First-principles data

yttrium hexaboride (space group Pm-3m, No. 221); r2SCAN; lattice constant a: 4.089 Å; density: 3.734 g/cm³; nearest-neighbor distance averaged over all atoms: 1.824 Å; minimum first-shell distance around Y: 3.004 Å; first-shell Y bond distance (max.): 3.004 Å [experiment: a = 4.113 Å (cubic, CsCl type), density = 3.723 g/cm³ (X-ray density)]
ε-iron monosilicide (space group P2_13, No. 198), at 4.5 GPa; PBEsol; lattice constant a: 4.380 Å; density: 6.636 g/cm³; nearest-neighbor distance averaged over all atoms: 2.250 Å; minimum first-shell distance around Fe: 2.250 Å; first-shell Fe bond distance (max.): 2.687 Å; volume change: -1.776 % [experiment: FeSi (FeSi type, P213) at ambient pressure: a = 4.487 Å; FeSi (cubic, P213) at ambient pressure: density = 6.1 g/cm³ (298 K)]
AlB2-type titanium diboride (space group P6/mmm, No. 191), +2% biaxial strain in the (0001) plane; PBEsol; lattice constant a: 3.078 Å; c: 3.156 Å; density: 4.457 g/cm³; nearest-neighbor distance averaged over all atoms: 1.977 Å; minimum first-shell distance around B: 1.777 Å; first-shell B bond distance (max.): 1.777 Å [experiment: unstrained TiB2 (P6/mmm): density = 4.5 g/cm³ (pore-free); unstrained TiB2 (hexagonal, P6/mmm): a = 3.03, c = 3.22 Å]
YRu3B2 (space group P6/mmm, No. 191); PBEsol; lattice constant a: 5.452 Å; c: 2.996 Å; density: 8.909 g/cm³; nearest-neighbor distance averaged over all atoms: 2.310 Å; mean Y–neighbor distance (20 nearest neighbors): 3.110 Å [experiment: a = 5.483, c = 3.022 Å (295 K, powder X-ray diffraction)]
zinc blende aluminum phosphide (space group F-43m, No. 216); PBEsol; lattice constant a: 5.471 Å; density: 2.351 g/cm³; nearest-neighbor distance averaged over all atoms: 2.369 Å; minimum first-shell distance around Al: 2.369 Å; first-shell Al bond distance (max.): 2.369 Å [experiment: a = 5.46 Å (300 K), density = 2.4 g/cm³ (cubic, 300 K)]
L12 ScAl3 (space group Pm-3m), at 10 GPa; PBEsol; lattice constant a: 3.952 Å; density: 3.388 g/cm³; nearest-neighbor distance averaged over all atoms: 2.794 Å; minimum first-shell distance around Al: 2.794 Å; first-shell Al bond distance (max.): 2.794 Å; volume change: -8.662 % [experiment: ScAl3 (Cu3Au type, Pm-3m) at ambient pressure: a = 4.1 Å; ScAl3 (Pm-3m) at ambient pressure: density = 3.032 g/cm³ (X-ray density)]
LaCo2B2 (space group I4/mmm); PBEsol; lattice constant a: 3.557 Å; c: 10.13 Å; density: 7.209 g/cm³; nearest-neighbor distance averaged over all atoms: 2.182 Å; minimum first-shell distance around La: 3.027 Å; first-shell La bond distance (max.): 3.557 Å [experiment: a = 3.619 Å (298 K)]
Cu2Al3 (space group P-3m1, No. 164), -2% biaxial strain in the (0001) plane; PBEsol; lattice constant a: 4.016 Å; c: 5.029 Å; density: 4.918 g/cm³; nearest-neighbor distance averaged over all atoms: 2.456 Å; minimum first-shell distance around Al: 2.454 Å; first-shell Al bond distance (max.): 2.914 Å [experiment: unstrained Cu2Al3 (τ3, P-3m1): a = 4.106, c = 5.094 Å]
GaAlN2 (space group R-3m), +1.6% uniaxial strain along [0001]; PBEsol; lattice constant a: 2.919 Å; c: 14.56 Å; density: 5.783 g/cm³; nearest-neighbor distance averaged over all atoms: 2.062 Å; minimum first-shell distance around N: 2.047 Å; first-shell N bond distance (max.): 2.107 Å
CuAu-I Ga0.5Al0.5As; PBEsol; lattice constant a: 4.024 Å; c: 5.681 Å; density: 4.450 g/cm³; nearest-neighbor distance averaged over all atoms: 2.461 Å; minimum first-shell distance around As: 2.459 Å; first-shell As bond distance (max.): 2.467 Å
alpha-beryllium sulfate, -2.4% biaxial strain in the (001) plane; PBEsol; lattice constant a: 4.419 Å; c: 7.024 Å; density: 2.544 g/cm³; nearest-neighbor distance averaged over all atoms: 1.505 Å; minimum first-shell distance around O: 1.481 Å; first-shell O bond distance (max.): 1.621 Å [experiment: unstrained BeSO4 (tetragonal, I-4): a = 4.493, c = 6.894 Å, density = 2.5 g/cm³ (298 K)]
calcium magnesium nitride (space group P-3m1, No. 164), -0.8% biaxial strain in the (0001) plane; PBEsol; lattice constant a: 3.498 Å; c: 6.072 Å; density: 3.012 g/cm³; nearest-neighbor distance averaged over all atoms: 2.195 Å; minimum first-shell distance around Ca: 2.577 Å; first-shell Ca bond distance (max.): 2.577 Å [experiment: unstrained CaMg2N2 (P-3m1): a = 3.54, c = 6.091 Å]
delta-TiH2 (space group Fm-3m), at 6 GPa; r2SCAN; lattice constant a: 4.355 Å; density: 4.013 g/cm³; nearest-neighbor distance averaged over all atoms: 1.886 Å; minimum first-shell distance around Ti: 1.886 Å; first-shell Ti bond distance (max.): 1.886 Å; volume change: -3.689 % [experiment: TiH2 (Fm-3m) at ambient pressure: a = 4.454 Å (high-temperature form, above 37 C); TiH2 (fcc, Fm-3m) at ambient pressure: density = 3.738 g/cm³ (X-ray density)]
rutile magnesium fluoride (space group P4_2/mnm, No. 136); PBEsol; lattice constant a: 4.625 Å; c: 3.055 Å; density: 3.166 g/cm³; nearest-neighbor distance averaged over all atoms: 1.984 Å [experiment: a = 4.621 Å (tetragonal), density = 3.15 g/cm³ (sellaite, specific gravity)]
Zr2Ag (space group I4/mmm); PBEsol; lattice constant a: 3.204 Å; c: 12.02 Å; density: 7.819 g/cm³; nearest-neighbor distance averaged over all atoms: 2.991 Å [experiment: a = 3.246, c = 12.004 Å (MoSi2 type)]
potassium auride oxide (space group Pm-3m, No. 221); PBEsol; lattice constant a: 5.205 Å; density: 3.889 g/cm³; nearest-neighbor distance averaged over all atoms: 2.818 Å [experiment: a = 5.24 Å (diffraction)]